Calculated properties

Q: What does DFT-HSE06 give for neutral Mn_Sn in Zr6MnSn2 [#189] (supercell size: 27 atoms) (remark: doubtful: the cells may be in different spin or electronic states, so their differences needn't come from the stated change)?
A: The density of states N(E) averaged over approximately EF ± 0.4 eV is 0.710 states/eV per atom, the spin polarisation near the Fermi level is 5.62 % and the total magnetic moment per cell is 9.208 Bohr magnetons.

Task: estimate the optB86b-vdW result for Sb_Ge in HfGe2SiO8 [#12] (on 1 of 4 sublattice sites) (remark: doubtful: it includes the strain energy of another functional's geometry).
Answer: ΔE_sub 2.46 eV

Q: What does DFT-PBEsol give for neutral Va_Sc (next to 2 Co and 6 Ru) in Sc6Ru5Co [#71] (24 atoms per supercell, pure elements as reference)?
A: The defect formation enthalpy ΔHf is 4.90 eV.

Task: estimate the DFT-PBEsol result for the (010) surface of Mn2Rh3Ge [Cmmm] (6.4 Å film).
Answer: magnetization M 1.36 Bohr magnetons per atom

Task: estimate the DFT-PBEsol result for Cl substituting for B in YPt6B2 [P-31m] (1 in 6).
Answer: ΔE_sub 1.06 eV

Q: What does HISS give for beta-strontium cyanamide?
A: The calculated band gap is 4.92 eV.

Q: What does DFT-HSE06 give for a (11-20) slab of LaAu2ZnAl2 [#164] (thickness t = 8.8 Å)?
A: The calculated band gap is 0.00 eV.

Task: estimate the BEEF-vdW result for a (001) slab of CaNiGa4 [#51] (thickness t = 13.6 Å) (remark: doubtful: it includes the strain energy of another functional's geometry).
Answer: surface energy per unit area 0.63 J m-2

Task: estimate the vdW-DF result for B3PN2 [#63] (remark: doubtful: it includes the strain energy of another functional's geometry).
Answer: energy of mixing ΔE_mix (reference states: BN and BP, both in space group P63/mmc) 249.1 meV/atom

Task: estimate the DFT-r2SCAN result for Ta_Mo (site 4 of 4) in W3Mo8 [#12] (on 1 of 24 sublattice sites).
Answer: a-axis lattice constant 9.991 Å, b-axis lattice constant 3.158 Å, unit-cell parameter c 11.40 Å, average distance from the impurity site to the 8 nearest atoms 2.756 Å and volume change per atom 0.388 %

Task: estimate the DFT-r2SCAN result for MoGeO4 [#109].
Answer: average volume per atom 10.4 Å³ per atom

Task: estimate the MACE-MPA-0 (machine-learned potential) result for Pt3Ni5 [#65].
Answer: average volume per atom 12.9 Å³ per atom

Task: estimate the HSEsol result for Zn_Al in TiCu3Al2 [#194] (on 1 of 12 sublattice sites).
Answer: density of states N(E) averaged over approximately EF ± 0.4 eV 0.373 states/eV per atom

Q: What does DFT-r2SCAN give for a neutral Sr vacancy in Sr2Ir3CuGa4 [P-4m2] (30-atom cell, from the pure elements)?
A: The defect formation enthalpy ΔHf is 3.63 eV.

Q: What does OFR2 give for SrPd2Sb [#62] (remark: doubtful: it includes the strain energy of another functional's geometry)?
A: The formation energy is -0.78 eV per atom.

Q: What does DFT-r2SCAN give for Rb_Ba in Ba2Ir3O9 [#197] (on 1 of 4 sublattice sites)?
A: The a-axis lattice constant is 9.491 Å, the average distance from the impurity site to the 9 nearest atoms is 2.905 Å and the volume change per atom is 0.404 %.

Task: estimate the DFT-r2SCAN result for Nb_Zr in HfZr2TiSi8 [#38] (on 1 of 8 sublattice sites).
Answer: density of states N(E) averaged over approximately EF ± 0.4 eV 0.282 states/eV per atom

Q: What does HSE06@PBE give for Si_N (site 2 of 2) in SrMg2N2 [#99] (on 1 of 16 sublattice sites) (remark: doubtful)?
A: The calculated largest eigenvalue gap in the neighborhood of the Fermi level is 0.766 eV.

Task: estimate the PET-OMat-S (machine-learned potential) result for ordered PbSe0.75Te0.25 [#69].
Answer: average volume per atom 31.4 Å³ per atom

Task: estimate the r2SCAN+SOC result for LaRh2P2 [#154].
Answer: density of states N(E) averaged over approximately EF ± 0.4 eV 0.546 states/eV per atom

Task: estimate the DFT-HSE06 result for Cd_Tl in TlSbP2S6 [#4] (on 1 of 4 sublattice sites).
Answer: ΔE_sub 1.06 eV

Task: estimate the HISS result for P_N in Ti4AlCN2 [#194] (x_P = 25%).
Answer: density of states N(E) averaged over approximately EF ± 0.4 eV 0.289 states/eV per atom

Q: What does DFT-r2SCAN give for VCl3 [R-3]?
A: The highest spin moment of any atom is 1.863 Bohr magnetons.

In the lab, GdScO3 (Pnma) shows a longitudinal speed of sound of 6.57 km/s (averaged as for a polycrystal, from the elastic constants) and a transverse speed of sound of 3.554 km/s.
Task: estimate the rigid-ion Morse (force field) result for GdScO3 [P21/m].
Answer: Voigt–Reuss–Hill shear modulus 46.64 GPa, Young's modulus (Voigt–Reuss–Hill average) 118.0 GPa, VRH Poisson's ratio 0.265, longitudinal sound velocity vl (polycrystalline) 5.007 km s⁻¹, transverse acoustic velocity vT in polycrystalline form 2.832 km s⁻¹ and θD from elastic constants 386.4 K